Simulation summary

We ran MGGAC on IGZO (R3m) (strained +4.5% in shear between [11-20] and [1-100]) and found that its computed band gap is 1.90 eV. As measured, unstrained InGaZnO4 (R-3m) has a band gap of 3.5 eV (single crystal).
We ran r2SCAN+D3(BJ)-ATM on C$_{13}$H$_9$BrN$_2$O$_2$Te (P2$_1$/c) and found that its computed band gap is 1.47 eV.
When FeMn$_2$Si$_2$ (Immm) (cell parameters taken from FeTi$_2$Si$_2$) is calculated with r²SCAN, the computed band gap is 0.00 eV.
When Sr3N2 (C2/m) is calculated with HSE06, the computed band gap is 1.52 eV.
We ran HSE06 on RuFeP$_4$ (P2/m) ((001) biaxial strain, ε$_∥$ = +2%, ε$_⊥$ = 0) and found that its computed band gap is 1.04 eV.
We ran optB88-vdW on Hf4ZrCo5 (P4/mmm) and found that its computed band gap is 0.00 eV.
We ran HLE16 on Y$_5$N$_3$O$_3$ (Pmm2) and found that its computed band gap is 3.32 eV.
We ran vdW-DF2 on Ir$_2$Ni (P-3m1) ((11-20)-plane biaxial strain: +0.75%) and found that its computed band gap is 0.00 eV.
We ran HSE06 on Ti$_3$Sn (P6$_3$/mmc) (cell parameters taken from Hf$_3$Sn) and found that its computed band gap is 0.00 eV.
When AgCNS (C2/c) (+1.5% uniaxial strain along [100]) is calculated with GW (G₀W₀@r2SCAN), the computed band gap is 3.81 eV. As measured, AgCNS (C2/c) has a band gap of 3.4 eV (powder, nanostructure, diffuse reflectance).
When Ag5Cu2 (I4/mmm) is calculated with rMS-RPBEl, the computed band gap is 0.00 eV.
We ran HSE06 on VAu$_4$ (C2/m) (strained +1.2% in shear between [010] and [100]) and found that its computed band gap is 0.00 eV.
We ran HSE12s on Ag$_4$Cu$_3$ (I4/mmm) and found that its computed band gap is 0.00 eV.
We ran PBEsol on Zn$_3$CdGa$_2$N$_2$O$_4$ (P1) (uniaxially strained by -0.75% along [100]) and found that its computed band gap is 0.78 eV.
We ran WC on PbSn$_2$ZnTe$_4$ (Pmm2) (P = 1 GPa) and found that its computed band gap is 0.00 eV.
We ran HSE06@PBE on rhombohedral double perovskite Ba$_2$BiTaO$_6$ (-2.4% [11-20] uniaxial strain, lateral dimensions fixed) (remark: doubtful: the cells may differ in a second way, such as a distortion that only some of them made, so their differences needn't come from the stated change) and found that its computed band gap is 3.46 eV. As measured, Ba2BiTaO6 (R-3) has a band gap of 3.2 eV (film, 40 nm, optical absorption).
When ErZrCo2 (Fm-3m) (-3% biaxial strain in the (110) plane) is calculated with HISS, the computed band gap is 0.00 eV.
When VTiSe$_3$Te (Pm) is calculated with HSE06+D3(BJ), the computed band gap is 0.00 eV.
We ran HSE03 on HfNbS$_2$Te$_2$ (P3m1) and found that its computed band gap is 0.00 eV.
We ran LDA+U on Ba$_3$Ti$_2$O$_7$ (Imm2) ((010)-plane biaxial strain: -3%) and found that its computed band gap is 2.34 eV.
We ran PBEsol+DMFT on RhBO3 (R-3c) and found that its computed band gap is 2.50 eV.
When Fe$_2$Te (Cmcm) is calculated with rVV10, the computed band gap is 0.00 eV.
When GaAl$_5$B$_2$N$_8$ (P3m1) is calculated with r2SCANh, the computed band gap is 4.66 eV.
We ran HSE06+D3(BJ) on Ga2As2Se3Te3 (P2/m) (on the lattice of Ga2Sb2Se3Te3) and found that its computed band gap is 0.00 eV.
When Na2TlNbO4 (I-42m) (+2% biaxial strain in the (110) plane) is calculated with mTASK, the computed band gap is 5.48 eV.
When AgAl$_3$P$_2$Se$_2$ (P-4m2) is calculated with HSE06, the computed band gap is 2.21 eV.
We ran HSE06 on Rb$_2$Cu$_2$STe (Amm2) (+3% [010] uniaxial strain, lateral dimensions fixed) and found that its computed band gap is 2.54 eV.
When In$_3$N$_2$As (I-4m2) is calculated with WC, the computed band gap is 0.00 eV.
We ran HISS on CH7P7O4 (Pc) and found that its computed band gap is 2.15 eV.
We ran PBEsol+DMFT on TiMnFePt (Pmmm) (uniaxially strained by +1.2% along [001]) and found that its computed band gap is 0.00 eV.
We ran PBEsol on Ru3Ni2Al5 (P2/m) and found that its computed band gap is 0.00 eV.
When TaNi (Pm-3m) is calculated with HISS, the computed band gap is 0.00 eV.